SnSi2 (tin silicide) (P3m1), -1.2% biaxial strain in the (0001) plane / DFT (PBEsol) / calculated band gap: 0.00 eV
intermetallic PdCd3 (Pm-3m), -1.5% uniaxial strain along [001] / PW91 / calculated band gap: 0.00 eV
3C-GaP / GW (G₀W₀@PBE) / calculated band gap: 2.12 eV [experiment: band gap 2.3 eV (zincblende, 300 K)]
CFKO3Pb (P-6m2) / GLLB-SC / calculated band gap: 5.98 eV
NaLiZnS2 (I-4m2) / HSE06@PBE / calculated band gap: 3.13 eV [experiment: NaLiZnS2 (alloy, P-3m1): band gap 3.41 eV (UV-Vis transmission)]
InAlP2 (indium aluminum phosphide) (P-4m2), +1% uniaxial strain along [001] / PBEsol+D3(BJ) / calculated band gap: 1.44 eV [experiment: Al0.5In0.5P (alloy, F-43m): smallest direct gap 2.69 eV (film, 5 K)]
O9RuSr3TiZr (P3m1), -1.6% uniaxial strain along [0001] / hybrid DFT (HSE06) (remark: doubtful: the run may have ended in a false, metastable or unconverged electronic or spin state) / calculated band gap: 0.00 eV
BaSrHf2O6 (barium strontium hafnium oxide) (R3m), on the lattice of BaSrTi2O6 / DFT (PBEsol) / calculated band gap: 3.65 eV
ZrW3Si4 (zirconium tungsten silicide) (Pmm2), +1% uniaxial strain along [010] / DFT (PBEsol) / calculated band gap: 0.00 eV
Hf3ZrO8 (hafnium zirconium oxide) (Amm2), +1.6% uniaxial strain along [100] / HSE06@PBE / calculated band gap: 6.31 eV
aphthitalite (K3NaO8S2) / optB88-vdW / calculated band gap: 5.62 eV
intermetallic TiTa2W3 (P2/m), +2.4% biaxial strain in the (100) plane / DFT (r2SCAN) / calculated band gap: 0.00 eV
Ga3AlN4 (gallium aluminum nitride) (Pm), -2.25% biaxial strain in the (001) plane / DFT (PBE) / calculated band gap: 2.36 eV [experiment: Al0.25Ga0.75N (alloy): optical gap 4.2 eV (film, nanostructure, 10 K, approximate absorption edge, waveguide layer in GaN quantum dot heterostructure, photoluminescence excitation)]
TiSn2N4 (titanium tin nitride) (I-42d) / SCAN / calculated band gap: 1.60 eV
HgV2S4 (mercury vanadium sulfide) (Fd-3m) / DFT (LDA) / calculated band gap: 0.00 eV
SrAl2HfO6 (R32), on the lattice of BaAl2HfO6 / DFT (r2SCAN) / calculated band gap: 4.13 eV
Mo2S3Se (P-3m1), +2% biaxial strain in the (0001) plane / PBE+D3(BJ) / calculated band gap: 0.52 eV [experiment: Mo2S3Se (alloy, P63/mmc): optical gap 1.79 eV (1 layer, photoluminescence)]
half-Heusler TiNiSn (F-43m), +0.75% biaxial strain in the (001) plane / GW (G₀W₀@PBE) / calculated band gap: 0.65 eV
Ga3ScO6 (Cm), on the lattice of Ga3AlO6 / RPBE / calculated band gap: 2.78 eV
Al2As5B2In4Sb3 (Pm) / hybrid DFT (HSE06) (remark: doubtful: the step to a band edge, which was taken from another method's bands, may not hold here) / calculated band gap: 0.20 eV
K2TaNbO6 (potassium tantalum niobium oxide) (R3m) / LAK / calculated band gap: 2.74 eV [experiment: KTa0.5Nb0.5O3 (alloy): band gap 3.6 eV]
O4SiSn (Cmmm), at 6 GPa / HSE06@PBE / calculated band gap: 4.43 eV
O9Ta2Te2 (Fdd2) / DFT (PBEsol) / calculated band gap: 2.75 eV
Ge5Si3 (Cm), +1% biaxial strain in the (001) plane / DFT (PBEsol) (remark: doubtful: the gap is so narrow that the bands may be crossed or inverted) / calculated band gap: 0.02 eV
MgZn7O8 (Pm) / DFT (r2SCAN) / calculated band gap: 1.37 eV
Al3AsP2 (P3m1), +0.5% uniaxial strain along [0001] / HSE06@PBE / calculated band gap: 2.01 eV
InGaAl4N6 (indium gallium aluminum nitride) (Cm), -3% biaxial strain in the (010) plane, other dimensions held / DFT (PBE) / calculated band gap: 2.61 eV
SbB3O6 (C2) / GW (G₀W₀@PBE) / calculated band gap: 5.90 eV
Ga4P2AsSb (Cm) / DFT (PBE) (remark: doubtful: the gap is so narrow that the bands may be crossed or inverted) / calculated band gap: 0.04 eV
cubic Br6Rb2Sn, +1% biaxial strain in the (110) plane / DFT (PBEsol) / calculated band gap: 1.25 eV
RhSe2 (P-3m1) / PBE+D3(BJ) / calculated band gap: 0.00 eV [experiment: RhSe2 (phase not stated): optical gap 0.6 eV (298 K)]
TiPtSe2Te2, sheet, +4% uniaxial strain along a shortest lattice vector / DFT (LDA) (remark: doubtful: the gap is so narrow that the bands may be crossed or inverted) / calculated band gap: 0.03 eV